First-principles data

V2NbGa2 in P4/mbm was studied in r²SCAN, where its calculated bandgap energy equals 0.0 eV.

Ta5Nb3 in P4/mmm (-0.75% isotropic strain within the (001) plane) was studied in r²SCAN, where its lattice parameter a equals 3.280 Å, its c equals 13.34 Å, its ρ_calc equals 13.69 g/cc, its mean distance to the closest neighbouring atom equals 2.852 Å, its shortest center-to-vertex distance in the Nb coordination polyhedron equals 2.852 Å and its maximum first-shell bond length around niobium equals 2.857 Å.

LiTiRhGe in F-43m was studied in DD-r²SCANH, where its calculated E_g (direct) equals 2.099 eV.

Within GGA-PBEsol, Ca2Co3As4 in P4mm is found to have a formation enthalpy of -0.6 eV atom⁻¹.

Gd2C in R-3m (-3% uniaxial strain along [0001]) was studied in HSE, where its calculated bandgap energy equals 0.0 eV.

Within r²SCAN+SOC, AuIn2 in Fm-3m (+5.4% shear strain between [001] and [110]) is found to have a τ_shear of 1.740 GPa.

Ba3Si4 in Immm was studied in r²SCAN, where its mean density of states in a window of roughly ±0.2 eV centred on E_F equals 0.504 states/eV per atom.

Ba2ScBiPb2O9 in Cmmm (in the unit cell of Ba2ScBiTi2O9) was studied in HSE, where its calculated E_g (direct) equals 3.357 eV.

Within PET-OMat-S (machine-learned potential), ZnTe in P6_3mc (ε_biax = +2% in the (0001) plane, all other strains zero) is found to have a strain energy E_s of 7.083 meV per atom and an average of the two in-plane principal stresses (tension taken as positive) of 1.879 GPa.

Within HSE, fergusonite LuNbO4 in C2/c is found to have a calculated bandgap energy of 5.3 eV.

CdI2-type NiO2 (uniaxial strain ε = -0.8% along [1-100]) was studied in HSE06+D3, where its calculated bandgap energy equals 2.7 eV.

Within HSEsol, TiNb4 in C2/m is found to have a mean density of states in a window of roughly ±0.2 eV centred on E_F of 1.014 states/eV per atom.

MoReS2Te2 in Imm2 (ε_biax = +1.6% in the (001) plane, all other strains zero) was studied in rev-vdW-DF2, where its mean density of states in a window of roughly ±0.4 eV centred on E_F equals 0.449 states/eV per atom.

Mo2Ag2NiAl3 in P4mm was studied in EAM (force field) (remark: without LO-TO splitting), where its top zone-centre optical mode equals 274 1/cm.

Within rVV10, C4HP5 in P2_1/c is found to have a bulk modulus B_0 of 11 GPa.

Within HISS, C2H4S2 in Pna2_1 is found to have a calculated bandgap energy of 3.6 eV.

In2Pb5 in R-3m was studied in GGA-PBEsol, where its mean density of states in a window of roughly ±0.2 eV centred on E_F equals 0.524 states/eV per atom.

Within MACE-MPA-0 (machine-learned potential), Al2CoCu2 in I4/mmm (remark: without LO-TO splitting) is found to have a top zone-centre optical mode of 349 1/cm.

Within WC, orthorhombic SrCuO2 (under 20 GPa) is found to have a mean density of states in a window of roughly ±0.2 eV centred on E_F of 0.161 states/eV per atom.

Within GGA-PBEsol, Mg2HgZnS4 in Cm (+1.5% isotropic strain within the (010) plane) is found to have a photon energy at which the absorption coefficient reaches 10 μm⁻¹ of 2.611 eV, a reflectivity R(λ = 589 nm) of 21.98 %, a refractive index at a wavelength of 589 nm of 2.725, a k (589 nm) of 0.308, a refractive index at a wavelength of 193 nm of 2.172 and a k (193 nm) of 1.568.

Within r²SCAN+D3(BJ), C8H6BrN3O2 in P-1 (+2.4% isotropic strain within the (001) plane) is found to have a lattice parameter a of 4.806 Å, a b-axis lattice constant of 9.739 Å, a c of 9.460 Å, a ρ_calc of 1.931 g/cc, a mean distance to the closest neighbouring atom of 1.215 Å and a shortest center-to-vertex distance in the Br coordination polyhedron of 1.895 Å.

tetragonal rutile SnO2 (uniaxial strain ε = +0.8% along [110]) was studied in GGA-PBEsol, where its cell volume per atom equals 12 Å^3/atom. Experiment gives unstrained SnO2 (P42/mnm) a volume of 11.92 Å³/atom (diffraction).

La2FeScSe6 in Fm-3m (under 1 GPa) was studied in GGA-PBEsol, where its mean density of states in a window of roughly ±0.2 eV centred on E_F equals 0.568 states/eV per atom, its spin polarization near the Fermi level equals -82.59 % and its max. atomic spin moment m_s equals 0.882 μ_B.

Within r²SCAN+D3(BJ), ErSeI in Pmmn (remark: not the ground state) is found to have a max. atomic spin moment m_s of 2.853 μ_B.